compound & symmetry & case & theory & result & experimental value \\
\hline
paratellurite (TeO$_{2}$) & - & - & r²SCAN & volume 15.1 Å³/atom & volume = 14.70 Å³/atom (diffraction) \\
MgNi$_{2}$O$_{4}$(001) surface & I4$_{1}$/amd & - & r²SCAN & surface energy 0.85 J/m2 & - \\
Fe3Al2B2 & Cmmm & (101) surface & r²SCAN & work function 4.75 eV & - \\
Y$_{3}$Ni$_{6}$Al$_{2}$ & Im$\bar{3}$m & - & r²SCAN & volume 15.9 Å³/atom & volume = 16.10 Å³/atom (diffraction) \\